Computed values

CaGe (Cmcm) by DFT-r2SCAN -> bulk modulus B 52 GPa
β-copper gallium oxide by r2SCAN+U -> atomic volume 11.8 Å³/atom [expt.: volume 11.90 Å³/atom (293 K, diffraction)]
HgS (mercury sulfide) (Pnma), temperature: 900, bands: hse06, carriers: electrons, doping: 19 by AMSET without the carriers' screening of phonons (r2SCAN's bands fitted to HSE06's, with spin-orbit coupling) -> μe (AMSET, 900 K) 9 cm² V⁻¹ s⁻¹, AMSET-calculated n-type mobility at 900 K along the axis with the second-highest mobility 11 cm² V⁻¹ s⁻¹, Fröhlich scattering fraction for electrons in the impurity-free crystal at 900 K 94 %, inverse electron lifetime due to polar phonons in the impurity-free crystal at 900 K 446.2 per ps, AMSET-calculated mobility at 900 K for an electron concentration of 10¹⁹ cm⁻³ 9 cm² V⁻¹ s⁻¹, σ (AMSET, ne = 10¹⁹ cm⁻³, T = 900 K) 14 S/cm
GaSe (gallium selenide) (Pnnm) by vdW-DF-cx -> net magnetic moment μ 0.00 Bohr magnetons per atom
V3W (100) surface (Pm-3n) by DFT-r2SCAN -> surface energy 2.90 J/m2
S5Sc4SiY2 (C2/m) by DFT-r2SCAN -> ratio of the second-largest to the largest principal plasma energy 0.98, flat-surface absorptance averaged over the solar spectrum 47 %, luminous transmittance in daylight (200 nm film) 1 %, plasmonic quality factor −ε1/ε2 at 555 nm 0.00, reflectivity R(λ = 555 nm) 23 %, reflectance contrast between polarisations at 555 nm 3 points
N3NbY2 (P63/mmc) by DFT-r2SCAN -> formation energy -1.72 eV/atom
Ga4Se3S (P2/m) by HSE06+D3 -> calculated minimum direct band gap 2.40 eV, volumetric mass density 4.88 g cm⁻³, formation energy with respect to competing phases 28 meV/atom
Ge3Nb12Sn (01-12) surface (R-3c) by DFT-r2SCAN -> surface energy 2.01 J/m2
AlCo4PSi6 (P-43m) by DFT-r2SCAN -> net magnetic moment μ 0.00 Bohr magnetons per atom
Ir3O8Pd (Cmmm) by DFT-r2SCAN -> largest local moment 0.25 μ_B, spontaneous magnetization 0.00 T, absolute value of the spin polarization at EF 0.00 %, energetic preference for ferromagnetism over the lowest-lying alternative ordering -7 meV per magnetic atom
BeIr4Pt4Si3 (P-43m) by DFT-r2SCAN -> bulk modulus B 250 GPa
VO (vanadium monoxide) (R-3), double counting: following, bands: r2scan, kelvin: 600 by r2SCAN+DMFT at 600 K -> relative change in ρ at one-tenth of the assumed scattering rate 8 %, DMFT-calculated S²/ρ in the PM phase at 600 K 0.1 μW/(cm K²), κe(600 K) from paramagnetic DMFT 4.6 W/m-K
OSb2Ti6 (P-3m1) by DFT-r2SCAN -> current spin polarisation (positive for majority spin) 0.00 %, minimum plasma frequency over all directions 2.70 eV, largest principal value of the plasma frequency tensor 2.82 eV, bulk resistivity times mean free path, ρ0λ 16.4 10⁻¹⁶ Ω m², product of bulk resistivity and mean free path along the most favourable axis 16.0 10⁻¹⁶ Ω m², product of bulk resistivity and mean free path along the least favourable axis 16.6 10⁻¹⁶ Ω m²
Ga3Lu2O9Sc (P63cm), temperature: 300 by DFT-r2SCAN -> lattice thermal conductivity along the most conductive direction at 300 K (BTE, r2SCAN) 14.22 W/m-K, isotopically pure average lattice thermal conductivity at 300 K (r2SCAN, BTE) 12.35 W/m-K, four-phonon scattering fraction for heat-carrying modes at 300 K from the Boltzmann transport equation with r2SCAN 3.5 %, phonon mean free path at 50% cumulative lattice thermal conductivity at 300 K (BTE, r2SCAN) 104.3 nm, lattice thermal conductivity κa at 300 K from r2SCAN BTE calculations 11.32 W/m-K, lattice thermal conductivity along the b axis at 300 K (BTE, r2SCAN) 11.32 W/m-K
Nb9Ge2Sb (P-3c1), (10-12) surface by DFT-r2SCAN -> surface energy 2.05 J/m2